Simulation summary

## BrCl (P2_1/c)
PET-OMAD-S+D3(BJ) (machine-learned potential) results
remark: without LO-TO splitting
highest phonon wavenumber at q = 0 (without LO–TO splitting): 356 cm-1

## Al2N5Sc2Y (R3m)
PET-OMAD-S (machine-learned potential) results
remark: without LO-TO splitting
highest phonon wavenumber at q = 0 (without LO–TO splitting): 703 cm-1

## Na4AuI2Cl (P2/m)
MACE-MPA-0+D3(BJ) (machine-learned potential) results
remark: without LO-TO splitting
highest phonon wavenumber at q = 0 (without LO–TO splitting): 201 cm-1

## Mg4SeTe3 (I-42m)
PET-OMAD-S (machine-learned potential) results
remark: without LO-TO splitting
highest phonon wavenumber at q = 0 (without LO–TO splitting): 285 cm-1

## Zn2Cd3SSe4 (Imm2)
PET-OMAD-S+D3(BJ) (machine-learned potential) results
remark: without LO-TO splitting
highest phonon wavenumber at q = 0 (without LO–TO splitting): 299 cm-1

## AsBSi2 (I-42d), ε_biax = +1% in the (100) plane
DFT (r2SCAN) results
remark: without LO-TO splitting
highest phonon wavenumber at q = 0 (without LO–TO splitting): 741 cm-1

## Cd4Hg3S6Se (R3m), at 4 GPa
Stillinger-Weber (force field) results
remark: without LO-TO splitting
highest phonon wavenumber at q = 0 (without LO–TO splitting): 396 cm-1

## Br8TiZr (P2), constrained to the HfZrBr8 lattice
r²SCAN+D3(BJ) results
remark: without LO-TO splitting
highest phonon wavenumber at q = 0 (without LO–TO splitting): 339 cm-1

## CaGe2Ru2 (I4/mmm)
optB88-vdW results
remark: without LO-TO splitting
highest phonon wavenumber at q = 0 (without LO–TO splitting): 269 cm-1

## LuAt3 (Cmcm)
rVV10 results
remark: without LO-TO splitting
highest phonon wavenumber at q = 0 (without LO–TO splitting): 125 cm-1

## BiCa2Rb2Sb (P4mm), +1.5% strain applied along the [100] axis
DFT (PBEsol) results
remark: without LO-TO splitting
highest phonon wavenumber at q = 0 (without LO–TO splitting): 191 cm-1

## TiRuAl2 (F-43m), at 12 GPa
DFT (PBEsol) results
remark: without LO-TO splitting
highest phonon wavenumber at q = 0 (without LO–TO splitting): 416 cm-1

## AlC2Ta3 (P6_3/mmc)
DFT (PBEsol) results
remark: without LO-TO splitting
highest phonon wavenumber at q = 0 (without LO–TO splitting): 708 cm-1

## AlNi (C2/m)
PET-OMAD-S (machine-learned potential) results
remark: without LO-TO splitting
highest phonon wavenumber at q = 0 (without LO–TO splitting): 388 cm-1

## B2Cl3I3 (P-6)
optPBE-vdW results
remark: without LO-TO splitting
highest phonon wavenumber at q = 0 (without LO–TO splitting): 887 cm-1

## LaRhF6 (R-3), on the lattice of YRhF6
DFT (r2SCAN) results
remark: without LO-TO splitting
highest phonon wavenumber at q = 0 (without LO–TO splitting): 577 cm-1

## trigonal BaSi2 (P-3m1)
DFT (r2SCAN) results
remark: without LO-TO splitting
highest phonon wavenumber at q = 0 (without LO–TO splitting): 402 cm-1
observed: BaSi2 (orthorhombic, Pnma): highest zone-centre phonon = 486 cm⁻¹ (film, Raman microscopy)

## InIrMgTi (F-43m)
PET-OMat-S (machine-learned potential) results
remark: without LO-TO splitting
highest phonon wavenumber at q = 0 (without LO–TO splitting): 296 cm-1

## CsIrTe2 (P6_3/mmc)
B3LYP results
remark: without LO-TO splitting
highest phonon wavenumber at q = 0 (without LO–TO splitting): 169 cm-1

## Ga5InP3Sb3 (P3m1), ε_biax = -1% in the (11-20) plane
DFT (PBEsol) results
remark: without LO-TO splitting
highest phonon wavenumber at q = 0 (without LO–TO splitting): 355 cm-1

## InGa3N4 (R3m)
DFT (PBEsol) results
remark: without LO-TO splitting
highest phonon wavenumber at q = 0 (without LO–TO splitting): 709 cm-1

## Ba2Lu2O5 (P4/mmm), ε_biax = +1.5% in the (001) plane
DFT (PBEsol) results
remark: without LO-TO splitting
highest phonon wavenumber at q = 0 (without LO–TO splitting): 734 cm-1

## spinel MgO4V2, ε_biax = +1% in the (001) plane
MACE-MPA-0 (machine-learned potential) results
remark: not the ground state; without LO-TO splitting
highest phonon wavenumber at q = 0 (without LO–TO splitting): 567 cm-1

## SnSi5 (P2/m)
PET-OMAD-S (machine-learned potential) results
remark: without LO-TO splitting
highest phonon wavenumber at q = 0 (without LO–TO splitting): 487 cm-1

## K2O8PbSe2 (R-3m)
DFT (r2SCAN) results
remark: without LO-TO splitting
highest phonon wavenumber at q = 0 (without LO–TO splitting): 897 cm-1

## NiTi2 (I4/mmm), ε_biax = +2.4% in the (001) plane
DFT (r2SCAN) results
remark: without LO-TO splitting
highest phonon wavenumber at q = 0 (without LO–TO splitting): 325 cm-1

## Hg6S2Se5Zn (R3m)
DFT (r2SCAN) results
remark: without LO-TO splitting
highest phonon wavenumber at q = 0 (without LO–TO splitting): 259 cm-1

## InAlBi2 (P-4m2)
DFT (r2SCAN) results
remark: without LO-TO splitting
highest phonon wavenumber at q = 0 (without LO–TO splitting): 293 cm-1

## PdPt2Si (Fmmm)
MACE-MPA-0 (machine-learned potential) results
remark: without LO-TO splitting
highest phonon wavenumber at q = 0 (without LO–TO splitting): 368 cm-1

## Al2O3 (C2/m)
DFT (PBEsol) results
remark: without LO-TO splitting
highest phonon wavenumber at q = 0 (without LO–TO splitting): 854 cm-1
observed: Al2O3 (corundum, R-3c): highest zone-centre phonon = 751 cm⁻¹ (ceramic, Raman backscattering)

## Pb2S2SnTe (P3m1)
DFT (PBEsol) results
remark: without LO-TO splitting
highest phonon wavenumber at q = 0 (without LO–TO splitting): 221 cm-1

## Cd3HgS3Se (R3m)
PET-OMat-S (machine-learned potential) results
remark: without LO-TO splitting
highest phonon wavenumber at q = 0 (without LO–TO splitting): 259 cm-1